Computed values

crystal & space group & case & functional & remark & calculated band gap [eV] & observed \\
\hline
O$_4$SiSn & Cmmm, orthorhombic & - & revPBE0 & - & 4.90 & - \\
H$_6$PdSr & R$\bar{3}$m, rhombohedral & - & r²SCAN & - & 2.23 & - \\
Bi$_2$BrIZn$_4$ & I$\bar{4}$, tetragonal & - & HSE & - & 0.81 & - \\
FrYO2 & P63/mmc & - & HSE03+SOC & - & 3.68 & - \\
GaS$_3$Sc & P2$_1$/m, monoclinic & - & SCAN+rVV10 & - & 2.10 & - \\
Cu$_2$SnTe$_3$ & Imm2, orthorhombic & +1% biaxial strain parallel to (010) & HSE & doubtful & 0.26 & - \\
CsK3Au2Bi2 & Pm & - & HSE & - & 1.21 & - \\
Li$_3$S$_3$Sc$_2$Te$_3$Y & P31m, trigonal & +1.6% biaxial strain parallel to (10$\bar{1}$0) & r²SCAN & - & 1.42 & - \\
MnTe (manganese telluride) & Cmc2$_1$, orthorhombic & under uniaxial strain of +2.4% in the [100] direction & HSE & - & 3.00 & unstrained MnTe (P63/mmc): band gap = 1.27 eV \\
CaF$_2$ (calcium fluoride) & Fm$\bar{3}$m, cubic & - & r²SCAN & - & 7.98 & band gap = 12.1 eV \\
GaH$_{12}$NSn$_3$ & R3m, rhombohedral & - & r2SCAN+D3(BJ) & - & 3.93 & - \\
CaCoHP & R$\bar{3}$m, rhombohedral & - & AM05 & - & 0.00 & - \\
KNaScTe$_4$Y & P2/m, monoclinic & - & LDA & - & 0.68 & - \\
Ga2PSb & P3m1 & +1% uniaxial strain along [1-100] & optB88-vdW & - & 0.00 & - \\
Cd$_2$PoS & I$\bar{4}$2d, tetragonal & - & vdW-DF2 & - & 0.00 & - \\
BiGeTe$_3$ & R$\bar{3}$, rhombohedral & lattice fixed to that of SiBiTe$_3$ & DD-r2SCANH & - & 0.97 & - \\
BaCu2S2 & P-3m1 & - & HSE & - & 2.10 & BaCu2S2 (α, Pnma): band gap = 2.3 eV \\
Na2MgSnSe4 & I-4 & at 1 GPa & HSE & - & 2.65 & - \\
Cu2HgSiS4 & Pc & - & optB88-vdW & - & 0.68 & - \\
Nb$_3$Pd$_2$ & I4/mmm, tetragonal & -3% biaxial strain parallel to (001) & HSE & - & 0.00 & - \\
Cd$_3$S$_3$Se$_2$Sn$_2$ & R3m, rhombohedral & under an applied pressure of 2 GPa & optB88-vdW & doubtful: so small a gap may close between the k-points & 0.02 & - \\
AlW$_3$ & Pm$\bar{3}$n, cubic & - & rSCAN & - & 0.00 & - \\
2H-molybdenum ditelluride & - & under uniaxial strain of -1% in the [0001] direction & DD-r2SCANH & - & 1.06 & unstrained MoTe2 (2H, P63/mmc): band gap = 1.0 eV \\
GeN$_2$OSi & Cc, monoclinic & lattice fixed to that of TiSiN$_2$O & HSE & - & 4.58 & - \\
CdMgS$_2$ & P$\bar{4}$m2, tetragonal & (001) in-plane biaxial strain of -3.6%, no out-of-plane cell relaxation & GGA-PBEsol & - & 2.22 & - \\
Ti2Rh4SiGe & Cmmm & +1.5% biaxial strain in the (001) plane & r²SCAN & - & 0.00 & - \\
Ba$_2$LuO$_6$P & Fm$\bar{3}$m, cubic & +0.8% biaxial strain parallel to (001) & HISS+SOC & - & 7.07 & - \\
RuTaW$_4$ & P$\bar{3}$m1, trigonal & - & HISS & - & 0.00 & - \\
CdHg$_2$S$_3$ & P1, triclinic & - & HSE06+D3(BJ) & - & 1.75 & - \\
Ga$_3$La$_2$Ni & Pmm2, orthorhombic & - & PBEsol+DMFT & - & 0.00 & - \\
Cd$_2$Mg$_2$SSe$_3$ & Amm2, orthorhombic & - & GLLB-SC & - & 3.00 & - \\
Nb$_2$V$_3$Zn & Amm2, orthorhombic & - & HSE & - & 0.00 & - \\